Computed values

[RPBE] PbMg2Se3 (No. 164) (remark: without LO-TO splitting): highest phonon wavenumber at q = 0 (without LO–TO splitting) = 295 cm^-1
[PET-MAD-S 1.6 (machine-learned potential)] double perovskite barium calcium tungstate (No. 225), ε_biax = -0.8% in the (001) plane: energy relative to the unstrained structure = 1.753 meV atom⁻¹, mean in-plane stress σ∥ (positive = tensile) = -2.353 GPa
[GGA-PBE] NbMoN2 (No. 187): volume = 11 Å³ per atom
[GGA-PBE] NbV2Si6 (C222): D(E) averaged from about 0.2 eV below to about 0.2 eV above EF = 0.513 states/eV per atom
[GGA-PBEsol] lanthanum niobate (No. 13), lattice parameters set to YNbO4 values: G_VRH = 70.90 GPa, polycrystalline Young's modulus (Hill) = 192.2 GPa, Voigt-Reuss-Hill Poisson ratio ν_VRH = 0.356, longitudinal sound velocity vl (polycrystalline) = 6.819 km s⁻¹, polycrystalline transverse sound velocity = 3.227 km s⁻¹
[DFT-LDA] CrCo3Tl2Se4 (No. 115), shear strain of +2.4% between the [110] and [001] directions (remark: doubtful): D(E) averaged from about 0.2 eV below to about 0.2 eV above EF = 0.527 states/eV per atom, spin polarization near the Fermi level = 39.30 %, maximum atom-resolved spin moment = 2.537 μ_B
[r²SCAN] Ag3Au2InSn2 (No. 6): volume = 21 Å³ per atom
[PET-MAD-S 1.6 (machine-learned potential)] 2H-aluminum phosphide: G_VRH = 48.27 GPa, polycrystalline Young's modulus (Hill) = 121.0 GPa, elastic constant C11 = 152.3 GPa, elastic constant C12 = 54.32 GPa, elastic constant C13 = 36.70 GPa, elastic constant C33 = 175.6 GPa
[LAK] Ru4Ge3Si (R3) (remark: doubtful: the gap is so narrow that the bands may be inverted): electron band mass = 1.54 m0
[MACE-MPA-0 (machine-learned potential)] LaAg2In (Fm-3m): volume = 24 Å³ per atom; vs lab value: volume = 22.90 Å³/atom (diffraction)
[r²SCAN] In3NPAs (No. 44): E_form = -0.1 eV per atom
[GGA-PBEsol] Sc4GaN5 (No. 12): electron band mass = 0.29 m0
[GGA-PBEsol] t-zirconia, -0.5% uniaxial strain parallel to [001]: energy relative to the unstrained structure = 0.353 meV atom⁻¹, uniaxial stress (tension positive) = -1.521 GPa
[DFT-LDA] Ta2Nb3C2N3 (No. 38): D(E) averaged from about 0.2 eV below to about 0.2 eV above EF = 0.471 states/eV per atom
[HSE06@PBE] Y2GeSiO7 (No. 8), +2% strain along [001], no Poisson relaxation: calculated direct gap Eg,dir = 6.274 eV
[GGA-PBE] Na4GeCS6 (No. 8): directionally averaged hole effective mass (harmonic mean) = 2.898 m0
[r²SCAN] Cd5SeTe4 (No. 82): directionally averaged hole effective mass (harmonic mean) = 0.217 m0
[Stillinger-Weber (force field)] CdHgZn3Te5 (No. 8), +3% uniaxial strain parallel to [001]: energy relative to the unstrained structure = 3.506 meV atom⁻¹, uniaxial stress (tension positive) = 1.253 GPa
[PBE+D3(BJ)] Sb6SeTe8 (Cm), +1.2% shear strain between [010] and [001]: energy relative to the unstrained structure = 0.610 meV atom⁻¹, τ = 0.516 GPa
[PET-OMAD-S+D3(BJ) (machine-learned potential)] W2SSe3 (No. 187), P-6m2 ordering, 15% unlike pairs: volume = 18 Å³ per atom
[PBE+U] BaSrNi3F10 (No. 12): volume = 13 Å³ per atom
[HSE] Si3H, two-dimensional crystal, biaxial strain ε∥ = -1%: calculated direct gap Eg,dir = 2.395 eV
[HSE06@PBE] CdZnCl4 (No. 12): calculated direct gap Eg,dir = 5.175 eV
[PET-MAD-S 1.6 (machine-learned potential)] ScInN2 (No. 129): elastic constant C44 = 138.2 GPa, Voigt-Reuss-Hill Poisson ratio ν_VRH = 0.237, longitudinal sound velocity vl (polycrystalline) = 7.373 km s⁻¹, polycrystalline transverse sound velocity = 4.328 km s⁻¹, Debye temperature from elastic constants = 624.9 K